DFT (LDA) predicts that MoC (P6_3/mmc, no. 194) (remark: doubtful: it includes the strain energy of another functional's geometry) has an E_f of -0.1 eV per atom. In experiments on MoC (phase not stated), the formation enthalpy is -28.5 kJ/mol (298.15 K).
HSE06@PBE gives In3AlP3As (Cm, no. 8) a calculated Eg of 1.6 eV.
hybrid DFT (HSE06) gives SrVAsO6 (P312, no. 149) an E_f of -2.2 eV per atom.
DFT (LDA) gives CaRuO4 (I4_1/amd, no. 141) a net magnetic moment μ of 0.0 μB per atom.
rigid-ion Morse (force field) gives ZnGeO3 (R32, no. 155) a Hill-averaged shear modulus GH of 95.07 GPa, a Hill-averaged Young's modulus of 245.9 GPa, an elastic modulus C11 of 330.8 GPa, an elastic modulus C12 of 143.0 GPa, an elastic modulus C13 of 107.2 GPa and an elastic modulus C33 of 412.9 GPa.
DFT (LDA) gives MnIr5Al4 (P4/mmm, no. 123) a D(E) averaged from about 0.2 eV below to about 0.2 eV above EF of 0.277 states/eV per atom, a near-EF spin polarization of 56.76 % and a maximum local spin moment of 3.503 μB.
PET-MAD-S 1.6 (machine-learned potential) predicts that Zr5Bi (Cmmm, no. 65) has an E_f of -0.2 eV per atom.
DFT-PBEsol gives In5AlP6 (Pm, no. 6) (+1.5% biaxial strain in the (010) plane) an electron band mass of 0.07 m_0.
HSE06+D3 predicts that C6H18AlCl3N2 (Pnma, no. 62) (+2% uniaxial strain along [100]) has an electron band mass of 1.14 m_0.
DFT (r2SCAN) predicts that Mg3NiO4 (Cmmm, no. 65) has a reciprocal of the direction-averaged inverse hole effective mass of 2.417 m_0, a Hill-averaged shear modulus GH of 127.7 GPa, a Hill-averaged Young's modulus of 309.3 GPa, a maximum local spin moment of 1.673 μB, a νH of 0.211 and a longitudinal sound velocity vl (polycrystalline) of 8.895 km/s.
BEEF-vdW gives Sr2MnReO6 (Fm-3m, no. 225) (at 16 GPa) (remark: doubtful) a net magnetic moment μ of 0.1 μB per atom. In experiments on Sr2MnReO6 (double perovskite, P21/c) at ambient pressure, the saturation moment per atom is 0.28 μB (4.2 K, at 5 T).
MEAM (force field) predicts that Mn3Fe2Co2 (R3m, no. 160) has a V/N of 12 Å³/atom.
r2SCAN-L gives Gd2CuO4 (I4/mmm, no. 139) a D(E) averaged from about 0.2 eV below to about 0.2 eV above EF of 0.102 states/eV per atom, a near-EF spin polarization of 3.30 % and a maximum local spin moment of 6.730 μB.
DFT-PBEsol gives BeCd5Te6 (P3m1, no. 156) a V/N of 32 Å³/atom.
hybrid DFT (HSE06) gives InAl5As3P3 (P3m1, no. 156) (at 6 GPa) a calculated Eg of 1.0 eV.
DFT (r2SCAN) predicts that ScInS3 (P2/m, no. 10) has an electron band mass of 0.43 m_0.
MACE-MPA-0 (machine-learned potential) predicts that Pd6Ni2AgSn3 (C2/m, no. 12) has an E_f of -0.3 eV per atom.
DFT (r2SCAN) predicts that Mg6AgGa2 (P-62m) has a V/N of 20 Å³/atom.
hybrid DFT (HSE06) predicts that SrFeBi2O6 (R3, no. 146) (+2% uniaxial strain along [0001]) has a calculated Eg of 0.3 eV.
PET-OMat-S (machine-learned potential) predicts that CaPdAgSi2 (I-4m2, no. 119) has an elastic modulus C44 of 41.37 GPa, a νH of 0.321, a longitudinal sound velocity vl (polycrystalline) of 5.049 km/s, a polycrystalline transverse sound velocity of 2.593 km/s and a ΘD (elastic) of 327.2 K.
MACE-MPA-0 (machine-learned potential) gives Ta2Nb4FeIr (Pm, no. 6) a Hill-averaged shear modulus GH of 68.63 GPa, a Hill-averaged Young's modulus of 185.4 GPa, a νH of 0.351, a longitudinal sound velocity vl (polycrystalline) of 4.977 km/s, a polycrystalline transverse sound velocity of 2.385 km/s and a ΘD (elastic) of 311.2 K.
GFN1-xTB (tight binding) predicts that Pb5CdSe3Te3 (P3m1, no. 156) (-3% biaxial strain in the (11-20) plane) has an E_strained − E_unstrained of 19.86 meV per atom and an average in-plane stress (tensile positive) of -3.994 GPa.
GLLB-SC gives Zr3GeO8 (I-42m, no. 121) (at 1.5 GPa) (remark: doubtful) a reciprocal of the direction-averaged inverse hole effective mass of 2.222 m_0.
DFT-PBEsol gives Ir2Sb3N (P2_1, no. 4) a calculated Eg of 0.0 eV.
PET-OMat-S (machine-learned potential) gives MnCo6Ga6 (Immm, no. 71) (remark: without LO-TO splitting) a maximum zone-center phonon frequency (no LO-TO splitting) of 314 1/cm.
hybrid DFT (HSE06) predicts that Mn3PtNi2 (Pmma, no. 51) has a net magnetic moment μ of 2.3 μB per atom.
PET-MAD-S 1.6 (machine-learned potential) predicts that Ag2ScAlS2Te2 (C2, no. 5) (remark: without LO-TO splitting) has a maximum zone-center phonon frequency (no LO-TO splitting) of 393 1/cm.
mBJ gives NaBiTi2O6 (R3, no. 146) (-1.2% biaxial strain in the (0001) plane) a calculated Eg of 3.2 eV. In experiments on unstrained Bi0.5Na0.5TiO3 (rhombohedral perovskite, R3c), the band gap is 3.3 eV.
HSE06+D3(BJ) gives Ca2CrO3I (P4/nmm, no. 129) a maximum local spin moment of 2.500 μB.
DFT-PBEsol gives MnRh3Ga2 (P-3m1, no. 164) (spins up-up-down-down) (remark: doubtful) an energy difference ΔE with respect to the FM-initialised solution of 29.14 meV per Mn atom.
SevenNet-0 (machine-learned potential) gives SrAu2GeS2Se2 (P1, no. 1) (remark: doubtful: it relaxed to a cell whose proportions differ from the given one's by over 8%) a bulk elastic modulus of 7 GPa.
hybrid DFT (HSE06) gives R-Nb2O5 (+2.4% uniaxial strain along [001]) an electron band mass of 0.74 m_0. Measurements on Nb2O5 (α) find an electron mass of 4 m_e (oxygen-deficient, n-type, Seebeck effect).